DFT results

We ran DFT-PBEsol on PdF4 in Fdd2 (remark: doubtful) and found that its static dielectric constant is 5.7. We ran rigid-ion Morse (force field) on Mg3ZnO4 in R-3m (-0.5% uniaxial strain along [0001]) and found that its volume per atom is 9.4 A^3/atom. When rhombohedral MgN2Zr in R-3m (-2% (0001) biaxial strain) is calculated with DFT-r2SCAN, the lattice parameter a is 3.148 Å, the unit-cell parameter c is 15.48 Å, the ρ is 5.381 g/cm^3, the average nearest-neighbor distance is 2.216 Å, the shortest Zr–neighbor distance in the first coordination shell is 2.203 Å and the longest Zr–neighbour distance in the first coordination sphere is 2.203 Å. When tetragonal Ge2HfNbSc2 in P-4m2 is calculated with MACE-MPA-0 (machine-learned potential), the lowest optical phonon frequency at Γ (imaginary shown as negative) is 93.16 1/cm. When Mg2AgInSe4 in Cm is calculated with PET-MAD-S 1.6 (machine-learned potential), the formation energy per atom is -0.98 eV atom⁻¹. We ran r2SCAN+SOC on rhombohedral CSi7Sn2 in R3m (-1.5% (0001) biaxial strain) and found that its calculated band gap is 0.00 eV. When monoclinic HfPtS6Zr in Cm is calculated with optB88-vdW (remark: doubtful), the electron band mass is 1.73 m_e. When orthorhombic Ge2PbSi in Pmm2 is calculated with DFT-PBEsol (remark: without LO-TO splitting), the highest Γ-point phonon frequency is 338 1/cm. When FeSn4 in I4/mmm is calculated with PBEsol+DMFT, the calculated band gap is 0.00 eV. In the lab, unstrained AgCNO (P21/m) shows a volume of 14.89 Å³/atom (diffraction). When monoclinic AgCNO in P2_1/m (uniaxial [100] strain of -4.5%) is calculated with HSE06+D3, the volume per atom is 15.6 A^3/atom. We ran PET-OMAD-S (machine-learned potential) on trigonal BaNb2O8Ti in P-3m1 and found that its volume per atom is 16.8 A^3/atom. When Hf2N2O in I4/mmm is calculated with DFT-r2SCAN, the C33 is 287.9 GPa, the C44 is 22.54 GPa, the VRH Poisson's ratio is 0.378, the isotropic aggregate V_P is 5.499 km s⁻¹, the shear sound speed (polycrystalline) is 2.435 km s⁻¹ and the elastic-constant Debye temperature T_D is 317.3 K. Measurements on CdSe0.6Te0.4 (hexagonal, P63mc) find a band gap of 1.55 eV (film, optical absorption). We ran DFT-PBEsol on rhombohedral Cd5Se3Te2 in R3m (uniaxial [0001] strain of +0.75%) (remark: doubtful: the gap is so narrow that the bands may be crossed or inverted) and found that its calculated min. direct gap is 0.062 eV. When hexagonal Li2Ti in P6/mmm is calculated with DFT-HSE06, the C13 is 14.89 GPa, the C33 is 112.5 GPa, the C44 is 9.76 GPa, the VRH Poisson's ratio is 0.278, the isotropic aggregate V_P is 5.614 km s⁻¹ and the shear sound speed (polycrystalline) is 3.112 km s⁻¹. When monoclinic Bi2O4Sr in C2/m is calculated with DFT-HSE06, the calculated min. direct gap is 2.888 eV. We ran TM on tetragonal As4Ge2MgZn in I-4 and found that its volume per atom is 23.3 A^3/atom.